First-principles data

crystal, symmetry, system, theory, remark, ε(0), measured
BC2N, P222_1, "-2.4% biaxial strain parallel to (010), zero out-of-plane strain", GGA-PBEsol, -, 6.5, -
anatase TiO2, -, "+4.5% shear, axes [110] and [001]", GGA-PBEsol, doubtful: the differences between the cells may be largely numerical noise or rounding, 48.5, "unstrained TiO2 (anatase, I41/amd): static permittivity 31"
SrPbTi2O6, Pmm2, "+3% shear, axes [001] and [100]", r²SCAN, -, 83.0, "unstrained SrPbTi2O6 (alloy, P4mm): static permittivity 813 (298 K, dielectric measurement at 100 Hz)"
NaScO2, I4_1/amd, -, GGA-PBEsol, doubtful, 42.0, -
Al2PAs, R3m, -0.5% biaxial strain parallel to (0001), GGA-PBEsol, -, 11.0, -
cubic HfO2, -, 8 GPa, GGA-PBE, -, 31.8, "HfO2 (Fm-3m) at ambient pressure: static permittivity 22 (single crystal, 298 K, stabilized with 15% yttria)"
GaAl2P3, P3m1, -, DFT-LDA, -, 11.2, -
Rb3Cl2Br, P-3m1, -, GGA-PBE, -, 9.6, -
CsAs4F13, I-4, -, GGA-PBEsol, -, 10.9, -
LT-TiPtGe, -, -, GGA-PBE, -, 24.9, -
MgZn3O4, Amm2, -3% axial strain along [010] at fixed cross-section, GGA-PBE, -, 8.3, -
AlInN2, P3m1, on the lattice of AlGaN2, GGA-PBEsol, -, 8.8, -